DFT results

| Formula | Space group | System | measured | Functional | Remark | Calculated band gap [eV] |
|---|---|---|---|---|---|---|
| wurtzite AlP | P63mc | (10-10) surface, 16.7 Å film | bulk AlP (phase not stated): band gap 2.45 eV (approximate) | HSE06@PBE | - | 2.56 |
| tetragonal sodium lanthanum oxide | I4_1/amd | - | - | r2SCAN+rVV10 | - | 3.66 |
| tetragonal IrV(110) surface | - | 7.7 Å film | - | vdW-DF-cx | - | 0.00 |
| TiAl2 | - | film with its surfaces parallel to the (001) planes, about 12 Å thick | - | PW91 | - | 0.00 |
| Bi3AlO6 | R3 | - | - | DFT-r2SCAN | - | 2.55 |
| orthorhombic In2Ga2SbP3 | Cmm2 | - | - | PBE0 | - | 1.50 |
| iron(II) disulfide | - | film with its surfaces parallel to the (001) planes, about 8 Å thick, with Te for the outermost S | - | DFT-PBE | doubtful: the gap is so narrow that the bands may be crossed or inverted | 0.08 |
| trigonal In3PAs2(11-20) surface | P3m1 | 6.4 Å film | bulk In3PAs2 (alloy, F-43m): band gap 0.7 eV (0 K, transmission edge and photoluminescence) | DFT-HSE06 | - | 1.01 |
| rhombohedral NaLi6Sc(10-10) surface | R-3m | 4.3 Å film | - | DFT-PBEsol | - | 0.00 |
| trigonal Mg3SiGe2N3P3 | P31m | - | - | DFT-r2SCAN | - | 1.79 |
| elemental silver | - | film with its surfaces parallel to the (0001) planes, about 7 Å thick, with Co for the outermost Ag | - | DFT-PBE | - | 0.00 |
| monoclinic MgCdZnO3(100) surface | P2_1/m | 5.5 Å film | - | DFT-PBEsol | - | 0.00 |
| orthorhombic hafnium titanate(100) surface | Pmn2_1 | 7.8 Å film | HfTiO4 (orthorhombic, Pbcn): optical gap 3.42 eV (film, annealed, indirect allowed transition, XPS Hf:Ti 0.38:0.62, optical absorption) | PBEsol+U | - | 4.17 |
| tetragonal SrCaF4 | P4/mmm | - | - | PBE0 | - | 9.61 |
| Mo | Im-3m | (111) surface, 4.5 Å film | bulk Mo (Im-3m): band gap 0 eV (a metal, no gap) | DFT-PBEsol | - | 0.00 |
| AuAg | R-3m | (11-20) surface, 4.4 Å film | - | DFT-PBE | - | 0.00 |
| trigonal GaAlAsSb(11-20) surface | P3m1 | 6.3 Å film | - | DFT-PBE | - | 0.50 |
| alpha-germanium monotelluride | - | - | optical gap 0.8 eV (crystalline, approximate absorption edge, probably Burstein-shifted above the true gap) | revPBE | - | 0.36 |
| SnCSi | P3m1 | - | - | DFT-HSE06 | - | 0.45 |
| rhombohedral Sc3GaAl4N8 | R-3m | - | - | DFT-PBE | - | 1.33 |
| germania | - | film with its surfaces parallel to the (001) planes, about 7 Å thick | - | SCAN | - | 0.83 |
| zinc-blende aluminum arsenide | F-43m | - | band gap 2.16 eV (cubic, indirect) | PBE0@PBE | - | 2.75 |
| beta-gallium(III) oxide | - | - | band gap 5.0 eV (β) | PBE0@PBE | - | 4.75 |
| rhombohedral InGaAsBi(11-20) surface | R3m | 4.4 Å film | - | HSE06+D4 | - | 1.65 |